First-principles data

At the GGA-PBEsol level, ordered Sc0.625Al0.375N (space group #35) shows a cell volume per atom of 10.2 A^3/atom. According to CHGNet 0.3.0 (machine-learned potential), Cs3RbCl4 (space group Pm-3m) has a cell volume per atom of 42.9 A^3/atom. At the GGA-PBEsol level, TaWC (tantalum tungsten carbide) (space group #156) shows a cell volume per atom of 12.9 A^3/atom. According to GGA-PBE, InGa2Al2AsP4 (space group #8) has a cell volume per atom of 22.4 A^3/atom. According to GGA-PBE, Li2TaNbO6 (lithium tantalum niobium oxide) (space group #146) has a cell volume per atom of 10.9 A^3/atom. According to r2SCAN+D4, InS (indium sulfide) (space group #12) has a cell volume per atom of 23.9 A^3/atom. In experiments on InS (Pnnm), the volume is 23.29 Å³/atom (diffraction). At the AM05 level, D023 HfAl3 (space group #139) shows a cell volume per atom of 16.7 A^3/atom. At the GGA-PBE level, ordered Si2.5Ge0.5C2 (space group #8) shows a cell volume per atom of 12.8 A^3/atom.